Simulation summary

BaN2Ti (P4/nmm) | MS1 | orientationally averaged effective hole mass (harmonic average) 0.882 m₀
Mg<sub>3</sub>Se<sub>2</sub>Te (Imm2) | HSE | ΔE<sub>f</sub> -1.3 eV/atom
vanadium titanium tantalum oxide VTiTaO<sub>6</sub> (P4<sub>2</sub>nm) | r²SCAN+rVV10 (remark: doubtful: it includes the strain energy of another functional's geometry) | ΔE<sub>f</sub> -3.1 eV/atom
In2Ga3AlSb6 (P3m1) | PET-MAD-S 1.6 (machine-learned potential) | elastic stiffness coefficient c<sub>44</sub> 20.57 GPa | polycrystalline Poisson's ratio ν (Hill average) 0.267 | empirical-model Hv 3.858 GPa | v<sub>L</sub> (polycrystal) 3.880 km s⁻¹ | isotropic aggregate V<sub>S</sub> 2.187 km s⁻¹ | elastic Debye temperature θ<sub>D</sub> 230.6 K
Sb<sub>2</sub>GeO<sub>5</sub> (Cmc2<sub>1</sub>) | r²SCAN | atomic volume 14 A^3/atom
Cs3KAuCl3 (P4/mmm) | HSE | calculated band gap E<sub>g</sub> 3.6 eV
yttrium niobate (I4<sub>1</sub>/amd) | HSE | crystallographic density D<sub>x</sub> 4.694 g/cm³ | average distance from each atom to its closest neighbor 1.907 angstrom | a 7.233 angstrom | c 6.649 angstrom | minimum nearest-neighbour distance for Nb 1.832 angstrom; vs experiment: YNbO4 (β-fergusonite, C2/c): density = 5.57 g/cm³ (calculated from cell)
nickel monoboride (P2<sub>1</sub>/m) | HSE | calculated band gap E<sub>g</sub> 0.0 eV; vs experiment: NiB (Cmcm): band gap = 0 eV (metallic, no gap)
zinc-blende gallium arsenide, +2.25% shear strain between [110] and [001] | PBEsol on HSE06 bands + SOC | isotropically averaged electron mobility μ<sub>e</sub> at 300 K 9423 cm² V⁻¹ s⁻¹ | hole mobility μ<sub>h</sub> at 300 K (averaged over directions) 677.3 cm² V⁻¹ s⁻¹; vs experiment: unstrained GaAs (F-43m): electron mobility = 8500 cm²/(V s) (300 K, handbook's upper value for pure samples), hole mobility = 400 cm²/(V s) (low field)
intermetallic Mg<sub>3</sub>Pt<sub>2</sub>Cu (P4/mmm) | GGA-PBEsol | density of states within about 0.2 eV of the Fermi energy 0.262 states/eV per atom | ħω_p (directional average) 6.445 eV | in-plane Drude plasma frequency 6.199 eV | c-axis Drude plasma frequency 6.913 eV | orientation-averaged ρλ product 11.91 10⁻¹⁶ Ω m² | ρλ figure of merit for basal-plane transport 12.57 10⁻¹⁶ Ω m²
Cd<sub>3</sub>ZnSe<sub>3</sub>Te (Pm), -0.8% biaxial strain in the (010) plane | GGA-PBEsol (remark: without LO-TO splitting) | highest Γ-point phonon frequency 215 1/cm
In<sub>2</sub>Al<sub>2</sub>AsSb<sub>3</sub> (P3m1) | PET-OMAD-S (machine-learned potential) | ΔE<sub>f</sub> -0.1 eV/atom
intermetallic SrAgCuZn (R3m) | r²SCAN | crystallographic density D<sub>x</sub> 5.999 g/cm³ | average distance from each atom to its closest neighbor 2.712 angstrom | a 4.402 angstrom | c 16.05 angstrom | ⟨d<sub>NN</sub>⟩ (Ag site, 6-fold coordination) 2.663 angstrom
CsRbNa<sub>2</sub>Ti<sub>2</sub>O<sub>6</sub> (Amm2), +3.6% uniaxial strain along [100] | r²SCAN | E<sub>strained</sub> − E<sub>unstrained</sub> 12.23 meV per atom | longitudinal stress in uniaxial tension (+) or compression (−) 7.072 GPa
Cu<sub>2</sub>TlBSe<sub>4</sub> (I-4) | mBJ | calculated band gap E<sub>g</sub> 0.5 eV
VHfS<sub>3</sub>Se (P3m1) | r²SCAN+D3(BJ) | atomic volume 21 A^3/atom
YNi3Zn2 (P6/mmm) | HISS | calculated band gap E<sub>g</sub> 0.0 eV
CaLa2ZrO6 (R-3) | GGA-PBEsol (remark: doubtful) | effective mass of electrons 2.82 m₀
CdZnTe2 (P-4m2) | vdW-DF-C09 | atomic volume 32 A^3/atom
Ca<sub>4</sub>Zn<sub>4</sub>Si<sub>3</sub>Ge (Imm2) | GGA-PBEsol | bulk modulus B 58 GPa
magnesium zinc telluride Mg<sub>3</sub>ZnTe<sub>4</sub> (P-43m) | GGA-PBEsol | highest phonon frequency at q = 0 for the cell used in the calculation 272.4 1/cm | mixing energy relative to ZnTe and MgTe in the F-43m structure 13.41 meV per atom
InAl4Sb4As (R3m) | r²SCAN | ΔE<sub>f</sub> -0.3 eV/atom
copper silver nickel oxide CuAg<sub>2</sub>Ni<sub>3</sub>O<sub>6</sub> (C2/m) | GGA-PBEsol | crystallographic density D<sub>x</sub> 7.561 g/cm³ | average distance from each atom to its closest neighbor 2.006 angstrom | a 5.041 angstrom | lattice constant b 8.560 angstrom | c 5.923 angstrom | conventional unit-cell parameter β 108.7 deg
intermetallic MoNiAl<sub>2</sub> (Fm-3m), +3% biaxial strain in the (001) plane, other dimensions held | GGA-PBEsol | bulk resistivity at room temperature 49 μΩ·cm
vacancy-ordered double perovskite rubidium hexachlorotitanate (Fm-3m) | r²SCAN+D3(BJ) | static relative permittivity 7
Heusler ScNi2Sn (Fm-3m) | GGA-PBEsol | atomic volume 15 A^3/atom; vs experiment: volume = 15.10 Å³/atom (diffraction)
diamond (carbon) | SCC-DFTB (tight binding) | atomic volume 6 A^3/atom; vs experiment: volume = 5.67 Å³/atom (diffraction)
tin silicide Sn<sub>3</sub>Si<sub>7</sub> (I-4m2), -1% biaxial strain in the (001) plane | SevenNet-0 (machine-learned potential) (remark: doubtful: it relaxed to a cell whose proportions differ from the given one's by over 8%; without LO-TO splitting) | highest Γ-point phonon frequency 432 1/cm
VTeSe (P2/m) | rVV10 (remark: doubtful: the cell and its end members may not have kept one structure) | mixing energy relative to VTe<sub>2</sub> and VSe<sub>2</sub> in the P-3m1 structure 2.711 meV per atom
mercury silver aluminum sulfide Hg<sub>2</sub>AgAlS<sub>4</sub> (I-42m) | GGA-PBEsol | atomic volume 23 A^3/atom
TaNb<sub>2</sub>CN<sub>2</sub> (Amm2) | LAK | density of states within about 0.2 eV of the Fermi energy 0.458 states/eV per atom
MgZn<sub>3</sub>Se<sub>3</sub>Te (Pmm2) | GGA-PBEsol | bulk modulus B 56 GPa